[DFT (PBE)] AlB2-type titanium diboride(112̄0) surface, 10.6 Å film (remark: doubtful: it includes the strain energy of another functional's geometry): specific surface energy = 4.1 J m⁻²
[DFT (PBE)] YScInN3 (space group Imm2), (010) surface, 4.7 Å film: specific surface energy = 0.8 J m⁻²
[DFT (PBE)] ordered AlAs₀.₅Sb₀.₅(112̄0) surface (space group #160), 10.5 Å film (remark: doubtful: it includes the strain energy of another functional's geometry): specific surface energy = 0.6 J m⁻²
[WC] bcc molybdenum(001) surface, 9.5 Å film (remark: doubtful: it includes the strain energy of another functional's geometry): specific surface energy = 3.5 J m⁻²; vs observed: Mo (Im-3m): mean surface energy = 3 J/m²
[DFT (PBEsol)] Sn1 Te3 Zn1(112̄0) surface (space group #160), 6.3 Å film: specific surface energy = 0.3 J m⁻²
[LDA (VWN)] hcp elemental magnesium(101̄0) surface, 5.5 Å film (remark: doubtful: it includes the strain energy of another functional's geometry): specific surface energy = 0.7 J m⁻²; vs observed: Mg (P63/mmc): mean surface energy = 0.79 J/m²
[DFT-LDA] anhydrite (anhydrous calcium sulfate), (100) facet, 10.5 Å film (remark: doubtful: it includes the strain energy of another functional's geometry): specific surface energy = 0.4 J m⁻²
[DFT-LDA] C1 Mo1 Ti1(100) surface (space group #119), 6.3 Å film (remark: doubtful: it includes the strain energy of another functional's geometry): specific surface energy = 2.6 J m⁻²
[DFT (PBE)] orthorhombic tridymite (silicon(IV) oxide) (space group #20), (110) facet, 13.2 Å film: specific surface energy = 1.7 J m⁻²; vs observed: SiO2 (amorphous): mean surface energy = 0.27 J/m² (surface enthalpy)
[PET-OMAD-S (machine-learned potential)] C2 Mo1 Si1(112̄0) surface (space group #160), 7.8 Å film: specific surface energy = 2.1 J m⁻²
[DFT (PBEsol)] ordered Hf₀.₅Ti₀.₅Si(010) surface (space group #11), 9.2 Å film: specific surface energy = 2.1 J m⁻²
[DFT (PBE)] Al1 Mo3(010) surface (space group #71), 8.8 Å film (remark: doubtful: it includes the strain energy of another functional's geometry): specific surface energy = 2.4 J m⁻²
[DFT (PBE)] LaCuOS (space group P-6m2), (11-20) surface, 4.0 Å film: specific surface energy = 0.3 J m⁻²
[DFT (PBEsol)] beta-elemental tin(110) surface (space group #141), 12.4 Å film: specific surface energy = 0.7 J m⁻²; vs observed: Sn (I41/amd): mean surface energy = 0.69 J/m²
[DFT (PBE)] CaF₂ (calcium difluoride) (space group #225), (111) facet, 12.5 Å film (remark: doubtful: it includes the strain energy of another functional's geometry): specific surface energy = 0.3 J m⁻²; vs observed: surface energy = 0.45 J/m² (fluorite, single crystal, (111) face, cleavage)
[DFT-LDA] brookite (titanium(IV) oxide), (010) facet, 13.9 Å film: specific surface energy = 1.3 J m⁻²; vs observed: TiO2 (brookite, Pbca): mean surface energy = 1 J/m² (calorimetry)
[r2SCAN meta-GGA] CdO (cadmium monoxide) (space group #225), (001) facet, 7.1 Å film: specific surface energy = 0.8 J m⁻²; vs observed: CdO (Fm-3m): mean surface energy = 0.5 J/m² (rough surface enthalpy from heat of dissolution of powder, heat of solution calorimetry)
[DFT (PBEsol)] AgCuS (space group Cmcm), (100) surface, 3.9 Å film: specific surface energy = 0.3 J m⁻²
[WC] ordered Cd₀.₅Zn₀.₅S(112̄0) surface (space group #160), 8.0 Å film (remark: doubtful: it includes the strain energy of another functional's geometry): specific surface energy = 0.5 J m⁻²
[DFT (PBE)] MnCoNi2 (space group Pmmm), (110) surface, 4.1 Å film (remark: doubtful): specific surface energy = 1.9 J m⁻²
[SevenNet-0 (machine-learned potential)] Na1 O2 Tm1(001) surface (space group #141), 5.1 Å film: specific surface energy = 0.8 J m⁻²
[PET-MAD-S 1.6 (machine-learned potential)] Ag1 Cu1 Sn1(001) surface (space group #139), 12.8 Å film: specific surface energy = 0.5 J m⁻²
[DFT (PBE)] delta-tungsten mononitride(112̄0) surface (space group #187), 7.2 Å film: specific surface energy = 1.8 J m⁻²
[DFT (PBE)] Mg2 O1 S1(110) surface (space group #123), 14.6 Å film: specific surface energy = -0.1 J m⁻²